Task: estimate the PBEsol+D3(BJ) result for B4 ZnO.
Answer: average volume per atom 11.6 Å3/atom
As measured, it has a volume of 11.90 Å³/atom (293 K, diffraction).

Task: estimate the HSE06 hybrid DFT result for Sc<sub>2</sub>PdAu<sub>3</sub> (P4mm).
Answer: bulk modulus B 127 GPa